Computed values

full-Heusler MnCo2Sn / AM05 / density of states N(E) averaged over approximately E_F ± 0.4 eV 0.473 states/eV per atom / spin polarization near E_F 38.32 % / largest local spin magnetic moment μ_spin 3.126 μ_B; vs experimental value: ordered moment 3.6 μB (L2_1, for Mn)
MgB4 (magnesium tetraboride) (space group Pnma, No. 62) / MACE-MPA-0 (machine-learned potential) / V/N 8.9 Å^3/atom; vs experimental value: volume 9.04 Å³/atom (diffraction)
BaAl2Si2 (space group I4/mmm, No. 139), (101) facet, 8.0 Å film / r²SCAN / density of states N(E) averaged over approximately E_F ± 0.2 eV 0.286 states/eV per atom
rock-salt indium arsenide (space group Fm-3m, No. 225), P_As, 1 in 16 / HSE06 / density of states N(E) averaged over approximately E_F ± 0.4 eV 0.481 states/eV per atom